First-principles data

Ca2SrBaSb2O (No. 107)
functional: RS-DDH
calculated Eg: 1.3 eV

patronite VS4 (C2/c)
functional: r2SCAN+D3(BJ)
cell parameter a: 12.68 Å
b: 10.39 Å
unit cell dimension c: 6.765 Å
theoretical density: 2.884 g cm⁻³
avg. NN distance rNN: 2.093 Å
β angle of the conventional unit cell: 112.2 °
experiment: b = 10.42 Å (structure refinement, on the paper's own axes), density 2.834 g/cm³ (patronite, calculated from cell, X-ray)

zinc gallium oxide spinel, uniaxially strained by +1.5% along [110]
functional: mBJ
calculated Eg: 4.6 eV

GaAgPtPd (No. 139), (001) plane strained biaxially by +2%
functional: vdW-DF-cx
electronic density of states near the Fermi level (within about 0.2 eV): 0.308 states/eV per atom

Cu3Ti (No. 221)
functional: PBEsol+DMFT
long-time d-shell moment in the paramagnet (maximum over sites): 0.793 μ_B
instantaneous d-shell moment (maximum over sites): 1.792 μ_B
quasiparticle mass enhancement: 1.451

Mn2PbO6 (No. 162)
functional: SOGGA
remark: not the ground state
electronic density of states near the Fermi level (within about 0.2 eV): 0.368 states/eV per atom
degree of spin polarisation around EF: 66.37 %
maximum spin magnetic moment on a single atom: 2.572 μ_B

Al3FeMn2 (No. 123), [001], [110] shear strain component = +2.25%
functional: v2-sregTM
net magnetization: 0.7 Bohr magnetons per atom

In3Au2 (No. 164), constrained to the Ir2In3 lattice
functional: r2SCAN+SOC
electronic density of states near the Fermi level (within about 0.2 eV): 0.321 states/eV per atom

ZrLa2CaO6 (No. 146)
functional: GGA-PBEsol
E_form: -3.4 eV atom⁻¹

Bi6ZrHf2Ca3 (No. 12)
functional: HSE
E_form: -0.6 eV atom⁻¹

selenium(VI) oxide (No. 14)
functional: rVV10
calculated Eg^dir: 2.266 eV

Ti4C3N (No. 123)
functional: HSE
electronic density of states near the Fermi level (within about 0.2 eV): 0.190 states/eV per atom

AuCu2Na3C6 (No. 12)
functional: r2SCAN+SOC
average electron effective mass: 0.30 m_e

Na3TeF (No. 221), uniaxially strained by +1.2% along [111]
functional: r²SCAN
remark: without LO-TO splitting
top zone-centre optical mode: 239 cm-1

CdMg2S3 (No. 9)
functional: GGA-PBEsol
static k value: 7

Ca2InO3F (P4/nmm)
functional: r²SCAN
calculated Eg: 2.8 eV